Computed values

* δ′-SrSiO3 (P21/c), interstitial Ni atom: the study of a defect (r2SCAN, against HSE06's band edges) formation energy of the interstitial with the Fermi level at midgap, referenced to the pure element 2.76 eV
* N1 Nb3(102) (Pnma): LDA γ_surf 2.70 J/m2
* In1 S4 Sn2 (Cmmm): r2SCAN+rVV10, with faces that a learned potential relaxed and DFT didn't energy of formation of a 5 nm nanocrystal based on surface slabs optimised with an ML potential instead of DFT -0.499 eV atom⁻¹
* Dy6 La1 O36 Pr17 (P1): r2SCAN density 6.63 g cm⁻³, E_compound − E_competing phases 0 meV atom⁻¹
* Ir6 Nb1 Ti5(100) (Immm): r2SCAN γ_surf 2.72 J/m2
* Ba2 Fe1 O5 Y1(001) (P21/c): r2SCAN adsorption energy of atomic hydrogen on a surface anion -0.25 eV
* Na2 Te3 Zr1 (C2/m): r2SCAN volume 30.1 A^3/atom
* Ba1 O6 Sr1 W1 Zn1 (F-43m): a hybrid's calculation of manganese's light (HSE06 ΔSCF on r2SCAN+U's structure, scaled to measurement) emission energy Eem of Mn²⁺ 1.417 eV
* GdWO4Br (P-1): r2SCAN bulk modulus 46 GPa
* Ga2 Se1 Sm2(01-15) (R-3m): r2SCAN ΔE_ads of undissociated CH4 at the r²SCAN level -0.19 eV
* La4Mg (I4/mmm): r2SCAN bulk modulus 27 GPa
* Ge1 Lu4 Se3 (I4/mmm): r2SCAN E_form -1.69 eV atom⁻¹
* Bi1 O22 Os1 Sr4 V6 (P1): r2SCAN (remark: the magnetic order is undecided) largest site-resolved magnetic moment 0.51 μB, magnetization 0.02 T, FM stabilisation energy against the most favourable competing order 0.0 meV per magnetic atom
* Ba16 Ge16 Mo1 Si15 (R3): r2SCAN density 5.00 g cm⁻³, E_compound − E_competing phases 110 meV atom⁻¹, atomisation energy per atom 4.00 eV atom⁻¹
* Ag2 Se1 Sn1 Te2 (Cmc21): r2SCAN+rVV10 density 5.97 g cm⁻³, E_compound − E_competing phases 58 meV atom⁻¹, atomisation energy per atom 3.07 eV atom⁻¹
* La1 Mg1 Sn2 (I-42m): r2SCAN E_form -0.63 eV atom⁻¹
* Al1 F5 Rb2 (P4/mmm): r2SCAN shear modulus 18 GPa, Young's modulus E 45 GPa
* N5 Ta4(130) (I4/m): r2SCAN work function 3.14 eV
* Er1 F6 In1 (Fm-3m): HSE06 (remark: 4f levels left out) computed Eg (direct) 8.26 eV, computed Eg (with SOC) 8.26 eV
* La1 Mg3 Sb3 (R-3): r2SCAN+rVV10 computed Eg (direct) 1.56 eV
* Ga2 Th3 (P4/mbm): r2SCAN volume 27.2 A^3/atom; vs lab value: volume 27.03 Å³/atom (diffraction)
* Mo1 Ni1 O6 Sr2 (I4/m): r2SCAN+U volume 12.2 A^3/atom; vs lab value: volume 12.16 Å³/atom (diffraction)
* Hf1 Mo1 Nb2(015) (Immm): r2SCAN work function 3.85 eV
* Ag8Cd3ZrGe4Te12Se4 (Cm): HSE06 computed band gap 0.00 eV
* Ni1 Ta1 V1(120) (Amm2), non-spin-polarized: r2SCAN γ_surf 2.94 J/m2
* spinel CdRh2O4: r2SCAN+rVV10 density 7.53 g cm⁻³, E_compound − E_competing phases -31 meV atom⁻¹, atomisation energy per atom 4.56 eV atom⁻¹
* As3 Be2 Ge2 P1(110) (C2): r2SCAN γ_surf 1.04 J/m2
* K2 S4 Zn3 (Ibam): r2SCAN+rVV10 volume 22.2 A^3/atom
* Mg1 O3 V1 (R-3): HSE06 computed Eg (direct) 3.16 eV, density 4.11 g cm⁻³, E_compound − E_competing phases 68 meV atom⁻¹
* ullmannite-type BiIrS: r2SCAN volume 19.7 A^3/atom
* D022 NbAl3 (I4/mmm): r2SCAN volume 15.8 A^3/atom
* ordered In0.5Al0.5Sb (P-4m2): an optimally tuned hybrid (PBE-based, with a spin-orbit correction) computed energy difference ΔEg between the smallest direct and fundamental band gaps using the optimally tuned (OT) hybrid 0.00 eV